{"compound": "BaPtZn2Ga", "space_group": "I4mm", "method": "PET-OMat-S (machine-learned potential)", "formation energy [eV/atom]": -0.48}
{"compound": "BeZn5Se6", "space_group": "P3m1", "method": "r2SCAN", "hole mass (harmonic mean over directions) [m_e]": 0.372}
{"compound": "wurtzite BeO", "space_group": "P6_3mc, #186", "system": "-1.5% uniaxial strain along [0001]", "method": "PBEsol", "lowest optical phonon at the zone centre (negative if imaginary) [cm⁻¹]": 327.8, "mean lattice thermal conductivity at 300 K [W/(m K)]": 381.7, "lattice thermal conductivity across the c axis at 300 K [W/(m K)]": 377.4, "lattice thermal conductivity along the c axis at 300 K [W/(m K)]": 390.3, "mean lattice thermal conductivity at 300 K with a single isotope of each element [W/(m K)]": 389.4, "observed": "unstrained BeO (P63mc): thermal conductivity 270 W/(m K) (ceramic, 298 to 573 K), thermal conductivity 270 W/(m K) (ceramic, 323 K, 99.5% BeO); unstrained BeO (bromellite, P63mc): thermal conductivity 370 W/(m K) (in the basal plane)"}
{"compound": "Mg2YRu2", "space_group": "I4/mmm, #139", "method": "PBEsol+DMFT", "largest lasting moment of a d shell in the paramagnet [μB]": 0.423, "largest instantaneous moment of a d shell [μB]": 1.486, "mass enhancement of the quasiparticles": 1.494}
{"compound": "Al4NPAs2", "space_group": "P-42m, #111", "system": "+2% biaxial strain in the (001) plane, other dimensions held", "method": "r2SCAN", "calculated smallest direct gap [eV]": 0.446}
{"compound": "In3Ga4P4As3", "space_group": "R3m, #160", "method": "r2SCAN+rVV10", "hole mass (harmonic mean over directions) [m_e]": 0.181}
{"compound": "VNb", "space_group": "P4/nmm", "method": "r2SCAN", "density of states within about 0.2 eV of the Fermi level [states/eV per atom]": 1.496, "mean Fermi velocity [10⁵ m/s]": 3.992, "Drude plasma energy (mean over directions) [eV]": 7.139, "Drude plasma energy (in the basal plane) [eV]": 7.240, "Drude plasma energy (along c) [eV]": 6.933, "resistivity times mean free path, ρλ (mean over directions) [10⁻¹⁶ Ω m²]": 4.561}
{"compound": "Co5IrNi3", "space_group": "P31m, #157", "method": "PBEsol", "density of states within about 0.2 eV of the Fermi level [states/eV per atom]": 1.209, "spin polarisation near the Fermi level [%]": -36.63, "largest spin moment on one atom [μB]": 1.725}
{"compound": "ordered AlP0.5As0.5", "space_group": "P3m1, #156", "system": "-1.2% biaxial strain in the (0001) plane", "method": "HSE06", "calculated band gap [eV]": 2.36}
{"compound": "LaSbO4", "space_group": "C2/c, #15", "method": "PBEsol", "bulk modulus [GPa]": 132}
{"compound": "Cu3Sn", "space_group": "P63/mmc", "system": "+2% biaxial strain in the (0001) plane", "method": "PET-OMAD-S (machine-learned potential)", "volume [Å³/atom]": 14.1, "observed": "unstrained Cu3Sn (Cmcm): volume 14.29 Å³/atom (293 K, diffraction)"}
{"compound": "Nb5Pb3", "space_group": "Cmmm, #65", "method": "PET-MAD-S 1.6 (machine-learned potential)", "shear modulus (Hill average) [GPa]": 30.10, "Young's modulus (Hill average) [GPa]": 83.88, "Poisson's ratio (Hill average)": 0.394, "longitudinal speed of sound in a polycrystal [km/s]": 3.941, "transverse speed of sound in a polycrystal [km/s]": 1.651, "elastic Debye temperature [K]": 203.4}